{"formula": "GeSi3", "sg": "P-4m2", "case": "on the lattice of SnSi3", "xc": "r2SCAN meta-GGA", "G_VRH [GPa]": 57.59, "modulus of elasticity (Hill average) [GPa]": 124.9, "C11 [GPa]": 133.4, "C12 [GPa]": 0.48, "C13 [GPa]": 17.18}
{"formula": "tetragonal CuTlSeS", "sg": "P4̄", "xc": "PET-MAD-S 1.6 (machine-learned potential)", "G_VRH [GPa]": 20.76, "modulus of elasticity (Hill average) [GPa]": 56.01, "C11 [GPa]": 76.45, "C12 [GPa]": 54.64, "C13 [GPa]": 54.35, "C33 [GPa]": 76.10}
{"formula": "rhombohedral SiP", "sg": "R3̄m", "xc": "r2SCAN+D3(BJ)", "G_VRH [GPa]": 34.64, "modulus of elasticity (Hill average) [GPa]": 82.60, "C11 [GPa]": 186.8, "C12 [GPa]": 35.48, "C13 [GPa]": 8.97}
{"formula": "wurtzite HgSe", "sg": "P63mc", "xc": "PET-OMat-S (machine-learned potential)", "G_VRH [GPa]": 14.06, "modulus of elasticity (Hill average) [GPa]": 37.64, "C11 [GPa]": 58.18, "C12 [GPa]": 32.19, "C13 [GPa]": 25.08, "C33 [GPa]": 69.43, "lab value": "HgSe (F-43m): shear modulus 14.8 GPa (isotropic average of measured elastic constants)"}
{"formula": "cubic BaPbGe₂O₆", "sg": "Fm3̄m", "xc": "r2SCAN meta-GGA", "G_VRH [GPa]": 119.5, "modulus of elasticity (Hill average) [GPa]": 293.4, "C11 [GPa]": 284.0, "C12 [GPa]": 126.8, "C44 [GPa]": 158.3, "Poisson's ratio (Hill)": 0.227}
{"formula": "triclinic Pd₂Li₁₃", "sg": "P1̄", "xc": "PET-OMat-S (machine-learned potential)", "G_VRH [GPa]": 7.28, "modulus of elasticity (Hill average) [GPa]": 19.37, "Poisson's ratio (Hill)": 0.331, "longitudinal wave velocity of the polycrystalline aggregate [km/s]": 3.833, "transverse elastic wave velocity in the polycrystal [km/s]": 1.928, "Debye characteristic temperature from elastic data [K]": 249.7}
{"formula": "cubic MgTaCo₂", "sg": "Fm3̄m", "xc": "PET-OMat-S (machine-learned potential)", "G_VRH [GPa]": 78.69, "modulus of elasticity (Hill average) [GPa]": 203.7, "C11 [GPa]": 247.3, "C12 [GPa]": 124.2, "C44 [GPa]": 92.72, "Poisson's ratio (Hill)": 0.294}
{"formula": "trigonal FrKNaSb", "sg": "P3̄m1", "xc": "PET-MAD-S 1.6+D3(BJ) (machine-learned potential)", "G_VRH [GPa]": 9.76, "modulus of elasticity (Hill average) [GPa]": 22.75, "C11 [GPa]": 28.39, "C12 [GPa]": 7.28, "C13 [GPa]": 2.75, "C33 [GPa]": 21.55}